DFT results

Q: What does SevenNet-0 (machine-learned potential) give for the CrW3B4 (100) surface (Imm2, orthorhombic) (7.7 Å film)?
A: The surface energy is 2.8 J/m².

Task: estimate the r2SCAN meta-GGA result for the Nb2Ta2Hf (10-10) surface (R-3m, rhombohedral) (10.9 Å film).
Answer: surface energy 2.5 J/m²

Q: What does HSE06 hybrid DFT give for Ag3CaSr2 (P-3m1, trigonal)?
A: The density of states within about 0.4 eV of the Fermi level is 0.630 states/eV per atom.

Task: estimate the BEEF-vdW result for a neutral carbon-on-sulfur antisite in ZnV4C2S (P-6m2, hexagonal) (32-atom cell).
Answer: density of states within about 0.4 eV of the Fermi level 0.578 states/eV per atom

Task: estimate the DFT (PBEsol) result for BiSbOS2 (Cmc21, orthorhombic) (remark: doubtful: two programs disagree under PBEsol).
Answer: extinction coefficient at 589 nm 1.484

Q: What does HISS give for the Sn2PdMg2 (001) surface (I41/amd, tetragonal) (9.8 Å film) (remark: doubtful)?
A: The work function is 4.1 eV.

Q: What does DFT (PBEsol) give for the Sc2S (101) surface (P4/nmm, tetragonal) (10.1 Å film)?
A: The calculated band gap is 0.0 eV.

Task: estimate the r2SCAN+D3(BJ)-ATM result for SrB4O7 (Pmn21).
Answer: calculated widest gap near the Fermi level 7.969 eV and calculated gap between filled and empty levels 7.969 eV
In experiments on it, the optical gap is 10.33 eV (orthorhombic Pmn21, optical absorption edge).